Ti3Al0.75Ge0.25C2 (space group P6_3/mmc), randomly mixed alloy; r²SCAN; average volume per atom: 12.6 Å³/atom
Pr2O2Se (space group P-3m1); r²SCAN; average volume per atom: 20.1 Å³/atom; vs expt.: volume = 19.66 Å³/atom (diffraction)
Mo(Se1−xSx)2 (x = 0.625) (space group P6_3/mmc), randomly mixed alloy; r2SCAN+rVV10; average volume per atom: 19.1 Å³/atom
matlockite-type PrOCl; r²SCAN; average volume per atom: 19.1 Å³/atom; vs expt.: volume = 18.63 Å³/atom (diffraction)
ZrPtBi (space group I4/mmm); r2SCAN+rVV10; average volume per atom: 23.9 Å³/atom
BaSrPtAl (space group R3m); r2SCAN+rVV10; average volume per atom: 35.0 Å³/atom
MgZn2O3 (space group Cc); r²SCAN; average volume per atom: 11.8 Å³/atom
CaV2O4 (space group P21/c); r2SCAN+U; average volume per atom: 10.6 Å³/atom; vs expt.: CaV2O4 (Pnma): volume = 10.54 Å³/atom (diffraction)
RbSbS2 (space group P-1); r2SCAN+rVV10; average volume per atom: 29.3 Å³/atom; vs expt.: RbSbS2 (P1): volume = 29.52 Å³/atom (diffraction)
YInO3 (space group Ia-3), randomly mixed alloy; r²SCAN; average volume per atom: 14.0 Å³/atom
ordered Mg0.5Cd0.5Te (space group P3m1); r2SCAN+rVV10; average volume per atom: 34.0 Å³/atom
VO2 (space group Pbca); r²SCAN; average volume per atom: 10.2 Å³/atom; vs expt.: VO2 (P21/c): volume = 9.79 Å³/atom (diffraction)
IrSbS1−xTex (x = 0.5) (space group P2_13), randomly mixed alloy; r²SCAN; average volume per atom: 20.6 Å³/atom
Ca0.892Sr0.108O (space group Fm-3m), random alloy; r²SCAN; average volume per atom: 14.2 Å³/atom
Hf(S1−xSex)2 (x = 0.2595) (space group P-3m1), randomly mixed alloy; r2SCAN+rVV10; average volume per atom: 23.2 Å³/atom
orthorhombic BaNb2O6 (space group C222_1); r²SCAN; average volume per atom: 13.8 Å³/atom; vs expt.: volume = 13.76 Å³/atom (diffraction)